First-principles data

At the r2SCAN level, YAG (Y3Al5O12) shows an a-axis lattice constant of 12.009 Å. In experiments on it, a = 12 Å (cubic). According to AM05, C14 HfAl2 (#194) has an a-axis lattice constant of 5.213 Å and a c-axis lattice parameter of 8.624 Å. When HfAl2 (P63/mmc) is measured, a = 5.23, c = 8.651 Å (Zn2Mg type). According to r2SCAN0, 1T-ZrSe2 (P-3m1) has an a-axis lattice constant of 3.807 Å and a c-axis lattice parameter of 6.421 Å. Experimentally, ZrSe2 (P-3m1) has a = 3.77 Å (CdI2 type). According to BEEF-vdW, CsCl-type ScPt has an a-axis lattice constant of 3.315 Å. As measured, it has a = 3.268 Å (CsCl type). According to revPBE, NH4Cl phase III has an a-axis lattice constant of 3.984 Å. According to HSE06, CdI2-type MgI2 has an a-axis lattice constant of 4.176 Å and a c-axis lattice parameter of 7.612 Å. In experiments on it, a = 4.14 Å (CdI2 type). At the BEEF-vdW level, Al2W3O12 (#60) shows an a-axis lattice constant of 12.796 Å, a lattice constant b of 9.186 Å and a c-axis lattice parameter of 9.267 Å. According to LAK, Sr-åkermanite (Sr2MgSi2O7) has an a-axis lattice constant of 8.033 Å and a c-axis lattice parameter of 5.190 Å. When it is measured, a = 8.011, c = 5.164 Å (295 K, powder XRD). According to LAK, Cs3Nb2AsSe11 (#9) has an a-axis lattice constant of 15.683 Å, a lattice constant b of 14.176 Å, a c-axis lattice parameter of 10.448 Å and a β of 98.55 deg. According to PBE+D3, zinc-blende ZnSe has an a-axis lattice constant of 5.656 Å. As measured, it has a = 5.671 Å (cubic). At the vdW-DF2 level, rock-salt CaS shows an a-axis lattice constant of 5.777 Å. In the lab, CaS (Fm-3m) shows a = 5.67 Å (rocksalt, 298 K). According to revTPSS, D03 Fe3Al has an a-axis lattice constant of 5.672 Å. Measurements on it find a = 5.78 Å (DO3, given for 25-35 at.% Al). According to HSE06, zircon-type TbPO4 has an a-axis lattice constant of 6.943 Å and a c-axis lattice parameter of 6.032 Å. When TbPO4 (I41/amd) is measured, a = 6.941, c = 6.07 Å (zircon). At the HSE06+D3 level, BaDy2CuO5 (Pnma) shows an a-axis lattice constant of 12.020 Å, a lattice constant b of 5.596 Å and a c-axis lattice parameter of 7.044 Å. Measurements on it find a = 12.206, b = 5.673, c = 7.136 Å (diffraction, on the paper's own axes). At the revTPSS level, CoGa3 (#136) shows an a-axis lattice constant of 6.164 Å and a c-axis lattice parameter of 6.331 Å. In the lab, it shows a = 6.26, c = 6.48 Å (CoGa3 type, tP16). According to rVV10, MnP-type CoP has an a-axis lattice constant of 5.111 Å, a lattice constant b of 3.305 Å and a c-axis lattice parameter of 5.596 Å. Measurements on it find a = 5.08, b = 3.28, c = 5.59 Å (powder X-ray diffraction, on the paper's own axes).